* ordered Hf0.5Ti0.5NbC2 [#12]: MACE-MPA-0 (machine-learned potential) polycrystalline shear modulus in the Voigt-Reuss-Hill approximation 189.9 GPa, polycrystalline Young's modulus (Hill) 467.9 GPa
* AuScHg2 [Fm-3m]: PET-MAD-S 1.6 (machine-learned potential) polycrystalline shear modulus in the Voigt-Reuss-Hill approximation 21.47 GPa, polycrystalline Young's modulus (Hill) 59.48 GPa, C11 94.85 GPa, C12 82.44 GPa, C44 45.93 GPa, ν (Hill average) 0.386
* NaBiS2 [#65]: PET-OMAD-S (machine-learned potential) polycrystalline shear modulus in the Voigt-Reuss-Hill approximation 26.39 GPa, polycrystalline Young's modulus (Hill) 65.81 GPa, ω_max(Γ) of the simulation cell 256.5 1/cm, energy relative to the ordered Fdd2 structure -11.20 meV per atom, ν (Hill average) 0.247, polycrystalline longitudinal elastic wave velocity vl 3.862 km s⁻¹
* In4PAs3 [I-42m]: PET-OMAD-S (machine-learned potential) polycrystalline shear modulus in the Voigt-Reuss-Hill approximation 26.88 GPa, polycrystalline Young's modulus (Hill) 69.41 GPa, C11 78.44 GPa, C12 44.17 GPa, C13 43.91 GPa, C33 78.09 GPa
* PdNiGe [#194]: SevenNet-l3i5 (machine-learned potential) polycrystalline shear modulus in the Voigt-Reuss-Hill approximation 36.27 GPa, polycrystalline Young's modulus (Hill) 101.1 GPa, C11 248.3 GPa, C12 169.7 GPa, C13 119.3 GPa, C33 168.8 GPa
* LuTaO4 [R-3m]: PET-OMat-S+D3(BJ) (machine-learned potential) polycrystalline shear modulus in the Voigt-Reuss-Hill approximation 117.7 GPa, polycrystalline Young's modulus (Hill) 303.6 GPa, C11 401.6 GPa, C12 151.4 GPa, C13 183.3 GPa, C33 331.3 GPa
* ordered Hg0.5Zn0.5S0.5Te0.5 [#160]: PET-OMat-S (machine-learned potential) polycrystalline shear modulus in the Voigt-Reuss-Hill approximation 19.09 GPa, polycrystalline Young's modulus (Hill) 50.21 GPa, C11 75.65 GPa, C12 31.85 GPa, C13 26.07 GPa, C33 87.42 GPa
* MgO [#216], fixed ZnO cell: SevenNet-0 (machine-learned potential) polycrystalline shear modulus in the Voigt-Reuss-Hill approximation 45.77 GPa, polycrystalline Young's modulus (Hill) 120.2 GPa, C11 137.3 GPa, C12 92.21 GPa, C44 73.26 GPa [expt.: MgO (Fm-3m): Young's modulus 310 GPa (at room temperature, on a single crystal); unstrained MgO (Fm-3m): shear modulus 130 GPa]
* Sr2Fe2O5 [#123]: SevenNet-l3i5 (machine-learned potential) polycrystalline shear modulus in the Voigt-Reuss-Hill approximation 55.24 GPa, polycrystalline Young's modulus (Hill) 142.6 GPa, C11 225.1 GPa, C12 48.88 GPa, C13 69.33 GPa, C33 199.4 GPa
* PtAuSn6Bi2 [#5]: MACE-MPA-0 (machine-learned potential) polycrystalline shear modulus in the Voigt-Reuss-Hill approximation 11.65 GPa, polycrystalline Young's modulus (Hill) 32.42 GPa, ν (Hill average) 0.392, polycrystalline longitudinal elastic wave velocity vl 2.622 km s⁻¹, polycrystalline transverse sound velocity 1.107 km s⁻¹, Debye temperature from elastic constants 124.8 K
* GeC [#156]: PET-MAD-S 1.6+D3(BJ) (machine-learned potential) polycrystalline shear modulus in the Voigt-Reuss-Hill approximation 150.7 GPa, polycrystalline Young's modulus (Hill) 355.1 GPa, C11 408.5 GPa, C12 92.02 GPa, C13 52.03 GPa, C33 446.4 GPa
* Nb2MoGeSi5 [#8]: PET-OMat-S (machine-learned potential) polycrystalline shear modulus in the Voigt-Reuss-Hill approximation 124.2 GPa, polycrystalline Young's modulus (Hill) 298.9 GPa
* ordered Hg0.5Zn0.5Se [#156]: Stillinger-Weber (force field) polycrystalline shear modulus in the Voigt-Reuss-Hill approximation 23.04 GPa, polycrystalline Young's modulus (Hill) 61.19 GPa, C11 99.98 GPa, C12 47.06 GPa, C13 38.73 GPa, C33 87.16 GPa
* CoAl2 [Cmmm]: SevenNet-0 (machine-learned potential) (remark: doubtful: it relaxed to a cell whose proportions differ from the given one's by over 8%) polycrystalline shear modulus in the Voigt-Reuss-Hill approximation 31.74 GPa, polycrystalline Young's modulus (Hill) 88.74 GPa, ν (Hill average) 0.398, polycrystalline longitudinal elastic wave velocity vl 6.196 km s⁻¹, polycrystalline transverse sound velocity 2.550 km s⁻¹, Debye temperature from elastic constants 367.2 K
* Fe5Co3B4 [Cm]: MACE-MPA-0 (machine-learned potential) polycrystalline shear modulus in the Voigt-Reuss-Hill approximation 145.2 GPa, polycrystalline Young's modulus (Hill) 362.2 GPa, ν (Hill average) 0.247, polycrystalline longitudinal elastic wave velocity vl 7.447 km s⁻¹, polycrystalline transverse sound velocity 4.316 km s⁻¹, Debye temperature from elastic constants 689.1 K
* CsBaI3 [#221]: GGA-PBE polycrystalline shear modulus in the Voigt-Reuss-Hill approximation 4.44 GPa, polycrystalline Young's modulus (Hill) 11.78 GPa, C11 27.66 GPa, C12 3.14 GPa, C44 1.88 GPa
* Ni3PdGeSi3 [#6]: PET-OMat-S (machine-learned potential) polycrystalline shear modulus in the Voigt-Reuss-Hill approximation 55.16 GPa, polycrystalline Young's modulus (Hill) 147.3 GPa, ν (Hill average) 0.336, polycrystalline longitudinal elastic wave velocity vl 5.695 km s⁻¹, polycrystalline transverse sound velocity 2.832 km s⁻¹, Debye temperature from elastic constants 399.8 K
* Cu: SevenNet-l3i5 (machine-learned potential) polycrystalline shear modulus in the Voigt-Reuss-Hill approximation 40.25 GPa, polycrystalline Young's modulus (Hill) 111.2 GPa, C11 182.6 GPa, C12 141.8 GPa, C44 63.26 GPa, ν (Hill average) 0.381 [expt.: shear modulus 46 GPa (99.90% pure), Young's modulus 117 GPa (hard temper), C11 176.2 GPa (fcc), C12 121 GPa (fcc, single crystal), C44 75.4 GPa (fcc), Poisson's ratio 0.33 (polycrystal, cast)]
* AgAuS [#63]: SevenNet-0 (machine-learned potential) polycrystalline shear modulus in the Voigt-Reuss-Hill approximation 8.65 GPa, polycrystalline Young's modulus (Hill) 23.86 GPa, ν (Hill average) 0.380, polycrystalline longitudinal elastic wave velocity vl 2.300 km s⁻¹, polycrystalline transverse sound velocity 1.013 km s⁻¹, Debye temperature from elastic constants 121.2 K
* Cu6InBi [#25]: PET-MAD-S 1.6 (machine-learned potential) polycrystalline shear modulus in the Voigt-Reuss-Hill approximation 31.64 GPa, polycrystalline Young's modulus (Hill) 85.60 GPa
* open-framework Si (Si24): GGA-PBE polycrystalline shear modulus in the Voigt-Reuss-Hill approximation 47.63 GPa, polycrystalline Young's modulus (Hill) 118.6 GPa, energy relative to the diamond cubic phase 90.78 meV per atom, ν (Hill average) 0.245, theoretical Vickers hardness (Hv, empirical model) 7.192 GPa [expt.: Si (Fd-3m): shear modulus 63.7 GPa (300 K), Young's modulus 169 GPa (along cantilever length), Poisson's ratio 0.27 (298 K), microindentation hardness 1150 kgf/mm²]
* ordered Sn0.5Ge0.25Si0.25O2 [#82]: MACE-MPA-0 (machine-learned potential) polycrystalline shear modulus in the Voigt-Reuss-Hill approximation 48.81 GPa, polycrystalline Young's modulus (Hill) 134.9 GPa, C11 358.8 GPa, C12 202.7 GPa, C13 131.9 GPa, C33 196.8 GPa
* Ni3Ru4 [I4/mmm]: MACE-MPA-0 (machine-learned potential) polycrystalline shear modulus in the Voigt-Reuss-Hill approximation 125.7 GPa, polycrystalline Young's modulus (Hill) 321.9 GPa, C11 416.5 GPa, C12 118.9 GPa, C13 193.3 GPa, C33 357.3 GPa
* YGaAl2N4 [#8]: PET-OMat-S (machine-learned potential) polycrystalline shear modulus in the Voigt-Reuss-Hill approximation 61.41 GPa, polycrystalline Young's modulus (Hill) 161.8 GPa, ν (Hill average) 0.317, polycrystalline longitudinal elastic wave velocity vl 7.248 km s⁻¹, polycrystalline transverse sound velocity 3.750 km s⁻¹, Debye temperature from elastic constants 534.7 K